Computed values

* ordered InTe<sub>0.25</sub>Se<sub>0.25</sub>S<sub>0.5</sub> (P3m1, #156): PET-OMat-S+D3(BJ) (machine-learned potential) bulk modulus 29 GPa
* B1 indium mononitride: GGA-PBEsol bulk modulus 179 GPa [experiment: bulk modulus = 170 GPa]
* SnGe<sub>4</sub>Si<sub>4</sub>C<sub>3</sub> (Cm, #8): MACE-MPA-0 (machine-learned potential) (remark: doubtful: it relaxed to a cell whose proportions differ from the given one's by over 8%) bulk modulus 88 GPa
* KYCdN<sub>2</sub> (P-4m2, #115): r²SCAN bulk modulus 44 GPa
* ordered Mg<sub>0.25</sub>Cd<sub>0.5</sub>Zn<sub>0.25</sub>S (Amm2, #38): MACE-MPA-0 (machine-learned potential) bulk modulus 50 GPa
* Ba<sub>3</sub>Zr<sub>2</sub>TiO<sub>9</sub> (P-3m1, #164): MACE-MPA-0+D3(BJ) (machine-learned potential) bulk modulus 158 GPa
* AgAlSb<sub>4</sub>O<sub>12</sub> (P2/m, #10): SevenNet-l3i5 (machine-learned potential) bulk modulus 125 GPa
* Pd2Co3NiO6 (C2/m): PET-OMat-S (machine-learned potential) bulk modulus 169 GPa
* YAuZn4 (P6/mmm): GGA-PBE bulk modulus 83 GPa
* ordered Ga<sub>0.4</sub>Al<sub>0.6</sub>As<sub>0.4</sub>Sb<sub>0.2</sub>P<sub>0.4</sub> (Cm, #8): PET-OMAD-S (machine-learned potential) bulk modulus 67 GPa
* SnSi<sub>2</sub>Ge<sub>3</sub> (I-4m2, #119): GGA-PBEsol bulk modulus 71 GPa
* lithium orthothiogermanate (Cmcm, #63): SevenNet-0+D3(BJ) (machine-learned potential) bulk modulus 39 GPa
* ZnSiAsBi (R3m, #160): PET-OMAD-S (machine-learned potential) bulk modulus 49 GPa
* BaSnHfZrO<sub>6</sub> (Fmm2, #42): MACE-MPA-0+D3(BJ) (machine-learned potential) bulk modulus 146 GPa
* ordered GeS<sub>0.5</sub>Te<sub>0.25</sub>Se<sub>0.25</sub> (Pm, #6): DFT-LDA bulk modulus 39 GPa
* Ni<sub>3</sub>Pt<sub>5</sub>GeSi<sub>7</sub> (Pm, #6): PET-OMat-S (machine-learned potential) bulk modulus 166 GPa
* RbNaS<sub>3</sub> (Cmc2<sub>1</sub>, #36): GGA-PBEsol bulk modulus 18 GPa
* CoCu3 (Cmcm): MEAM (force field) bulk modulus 156 GPa
* ScInAl2O6 (R3): GGA-PBEsol bulk modulus 186 GPa
* ordered AlAs<sub>0.5</sub>Sb<sub>0.5</sub> (Cm, #8): GGA-PBE bulk modulus 56 GPa
* ordered Cs<sub>1.5</sub>K<sub>0.5</sub>Se<sub>3</sub> (Cm, #8): PET-MAD-S 1.6 (machine-learned potential) bulk modulus 12 GPa
* In8N2SbPAs4 (P1): PET-MAD-S 1.6 (machine-learned potential) bulk modulus 64 GPa
* CoAl<sub>2</sub> (I4/mmm, #139): GGA-PBEsol bulk modulus 152 GPa
* MnFe<sub>3</sub> (R-3m, #166): PET-OMat-S (machine-learned potential) bulk modulus 27 GPa